Computed values

Calculations on Mg2OsRuO8 (No. 3) with r²SCAN yield a mean bond length at the Ru site for 6-fold coordination of 1.954 Å and a mean bond length at the Os site for 6-fold coordination of 1.887 Å. With PET-OMat-S (machine-learned potential), we obtain for Ag3CuS2 (R-3m) an average volume per atom of 24.9 Å³/atom. In experiments on Ag3CuS2 (I41/amd), the volume is 18.41 Å³/atom (diffraction). With AM05, we obtain for Li2CuVS3Se (Cm) an excess enthalpy over a mechanical mixture of R3m Cu3VS3Se and R3m Li3VS3Se of -5.449 meV per atom. Calculations on CoPt2Ni (P4/mmm) with HISS yield a computed electronic band gap of 0.00 eV. With PET-OMAD-S (machine-learned potential), we obtain for Y2NBr3 (No. 12) an arithmetic mean of the Voigt and Reuss shear moduli of 10.69 GPa, an E_VRH of 26.44 GPa, a highest Γ-point phonon frequency of the simulation cell of 582.4 1/cm, an isotropic Poisson ratio (VRH) of 0.237, a speed of sound (longitudinal, polycrystalline) of 2.602 km s⁻¹ and a polycrystalline transverse sound velocity of 1.528 km s⁻¹. Calculations on BaB2GeO6 (No. 148) with HISS yield a computed electronic band gap of 7.12 eV. With HSE06, we obtain for Ti2VC2Si (P-6m2) a N(E) within ~0.4 eV of E_F of 0.317 states/eV per atom. With PET-OMat-S (machine-learned potential), we obtain for SrPt4In (No. 216) an average volume per atom of 19.4 Å³/atom. With HSE06, we obtain for As3BN4 (No. 215) a N(E) within ~0.2 eV of E_F of 0.457 states/eV per atom. Calculations on BaCu2GeS3Se (No. 1) (-2% (100) biaxial strain) with PBEsol yield a computed electronic band gap of 0.70 eV. Calculations on WAl2Cu (No. 123) with LDA yield an average volume per atom of 13.7 Å³/atom. Calculations on BaAuZn2Ga (No. 44) with vdW-DF3-opt1 yield a N(E) within ~0.2 eV of E_F of 0.543 states/eV per atom. Calculations on MgZnCdSe3 (No. 1) with LDA yield an average volume per atom of 25.0 Å³/atom. Calculations on ordered Sr0.5Ca0.5O (No. 123) with PBEsol (remark: without LO-TO splitting) yield a highest optical phonon frequency at Γ of 377 1/cm. With PBEsol, we obtain for TiNbMoZn (No. 99) (-2% [001] uniaxial strain) a lowest zone-centre optic mode frequency (negative when imaginary) of 150.7 1/cm. Calculations on 1T-tantalum(IV) selenide (+1% [1-100] uniaxial strain) with HSE06+D3(BJ) (remark: without LO-TO splitting) yield a highest optical phonon frequency at Γ of 287 1/cm. With r²SCAN, we obtain for Li2LaGaO4 (No. 121) a calculated density of 5.146 g/cm³, an average distance from each atom to its closest neighbor of 1.960 Å, a lattice parameter along the a axis of 5.261 Å, a lattice constant c of 6.680 Å and an average Ga-site bond length (4 nearest neighbors) of 1.856 Å. Calculations on SrCdSn2O6 (No. 146) with r2SCAN+D3(BJ)-ATM yield a formation energy from the elements of -2.07 eV per atom. With PBEsol, we obtain for TiTaAgC (No. 160) an elastic stiffness coefficient c13 of 111.9 GPa, an elastic stiffness coefficient c33 of 258.6 GPa, an elastic stiffness coefficient c44 of 31.84 GPa, a polarization-averaged intraband plasma energy of 1.670 eV, an intraband plasma energy for polarisation parallel to the basal plane of 1.777 eV and a Drude ħω_p (c-axis component) of 1.431 eV. Calculations on gallium mononitride (GaN) (+1.2% [11-20] uniaxial strain) with PBEsol on HSE06 bands + spin-orbit coupling yield a one-third of the trace of the electron mobility tensor at 300 K of 1741 cm² V⁻¹ s⁻¹, an electron mobility μ_e in the loading direction at T = 300 K of 1819 cm² V⁻¹ s⁻¹, an average μ_e perpendicular to the stress direction at T = 300 K of 1702 cm² V⁻¹ s⁻¹, a μ_p at 300 K (isotropic average) of 85.82 cm² V⁻¹ s⁻¹, a μ_h along the stress axis at 300 K of 54.99 cm² V⁻¹ s⁻¹ and an average μ_h normal to the stress axis at 300 K of 101.2 cm² V⁻¹ s⁻¹. As measured, unstrained GaN (wurtzite, P63mc) has an electron mobility of 1250 cm²/(V s) and a hole mobility of 30 cm²/(V s) (highest value). Calculations on ThTlInF6 (No. 174) (-1.5% (0001) biaxial strain) with PBEsol yield an E_strain of 2.372 meV per atom and an average in-plane stress (tensile positive) of -1.514 GPa. Calculations on Nb2CuGe (No. 123) with LDA yield a formation energy from the elements of -0.18 eV per atom. With rev-vdW-DF2, we obtain for MgAu2SnTe4 (No. 82) a formation energy from the elements of -0.21 eV per atom. With EAM (force field), we obtain for Ta4AlW5 (No. 123) (+1% (001) biaxial strain) (remark: without LO-TO splitting) a highest optical phonon frequency at Γ of 260 1/cm.